In experiments on BiNi2BP2O10 (P21/m), the volume is 10.81 Å³/atom (293 K, diffraction).
Task: estimate the r²SCAN+U result for BiNi$_{2}$BP$_{2}$O$_{10}$ (P2$_{1}$/m).
Answer: volume 11 Å³ per atom

Q: What does DFT-r2SCAN give for Na$_{3}$Cd$_{2}$Cl$_{7}$ (Cmc2$_{1}$)?
A: The bulk modulus is 29 GPa.

Task: estimate the DD-RSH-CAM with spin-orbit coupling result for Lu$_{3}$TaO$_{7}$ (C222$_{1}$).
Answer: calculated excess of the least direct gap over the band gap by DD-RSH-CAM 0.12 eV

Task: estimate the DFT-r2SCAN result for ZnMnO3 (R-3).
Answer: highest vibration at Γ, without the longitudinal shift 688 cm⁻¹, share of the strongest infrared line in the strength of all 65 %, strength of the strongest infrared line 2961 km/mol per formula unit, strength per volume of all the infrared lines 93.00 km/mol per Å³ and frequency of the strongest infrared line 481 cm⁻¹

Q: What does DFT-r2SCAN give for A15 Nb$_{3}$Os (Pm-3n)?
A: The formation energy is -0.3 eV per atom.

Q: What does the Boltzmann equation for a metal (on r²SCAN's electron-phonon coupling, with PBEsol's spin-orbit correction) give for TaMoN (P4/nmm)?
A: The mean free path of electrons at 300 K in r2SCAN, with any correction for spin-orbit coupling is 16.1 nm, the phonon-limited resistivity at 300 K is 12.50 μΩ cm, the resistivity at 300 K of a square wire 8 nm wide in r2SCAN, with any correction for spin-orbit coupling is 24.9 μΩ cm, the Drude lifetime of the electrons at 300 K in r2SCAN, with any correction for spin-orbit coupling is 13.5 fs, the ratio of the highest to the lowest resistivity by direction in r2SCAN, with any correction for spin-orbit coupling is 7.72 and the phonon-limited resistivity at 300 K along the best direction in r2SCAN, with any correction for spin-orbit coupling is 8.87 μΩ cm.

Q: What does DFT-r2SCAN give for TbZrPt$_{6}$ (P4/mmm)?
A: The plasma energy in r2SCAN is 4.06 eV, the resistivity at 300 K of a square wire 8 nm wide in r2SCAN is 24.4 μΩ cm, the phonon-limited resistivity at 77 K by Ziman's formula in r2SCAN is 2.14 μΩ cm, the Drude lifetime of the electrons at 300 K is 26.5 fs, the rise of the phonon-limited resistivity with temperature at 300 K in r2SCAN is 0.349 % per K and the ratio of the highest to the lowest resistivity by direction in r2SCAN is 1.01.

Task: estimate the Meep, on r²SCAN+rVV10 result for PTeSe$_{3}$ (P2$_{1}$/m).
Answer: wire-grid extinction ratio at 193 nm 19.3 dB and wire-grid transmittance at 193 nm 27 %

Task: estimate the Boltzmann equation in r²SCAN result for two-layer pseudowollastonite (calcium metasilicate).
Answer: mean width of the phonons, as a share of their frequency, in r2SCAN at 300 K 8.2 %

Task: estimate the r²SCAN+rVV10 result for the (001) surface plane of Ta$_{2}$NiAs (P2$_{1}$/m) (ISPIN = 1).
Answer: surface energy 2.5 J/m²

Task: estimate the Meep, on r²SCAN+rVV10 with the gap of HSE06 result for PbReO$_{4}$Cl (Pmn2$_{1}$).
Answer: efficiency of a flat lens's zone at 633 nm 40.7 %

Q: What does DFT-PBEsol give for WGeAs (C2/m)?
A: The bulk modulus is 167 GPa.

Q: What does DFT-r2SCAN give for the (150) surface plane of Y$_{2}$NiIn$_{2}$Sn$_{4}$ (Cmmm) (ISPIN = 1)?
A: The surface energy is 0.9 J/m².

Task: estimate the DFT-r2SCAN result for W$_{2}$NiP$_{3}$ (C2/m).
Answer: shear modulus 112 GPa and Young's modulus 287 GPa

Experiment gives Sr4GaON3 (Pbca) a volume of 18.52 Å³/atom (150 K, diffraction).
Q: What does DFT-r2SCAN give for Sr$_{4}$GaON$_{3}$ (Pbca)?
A: The volume is 18 Å³ per atom.

Task: estimate the r²SCAN+rVV10 result for HgPd2Te3 (P-3m1).
Answer: volume 24 Å³ per atom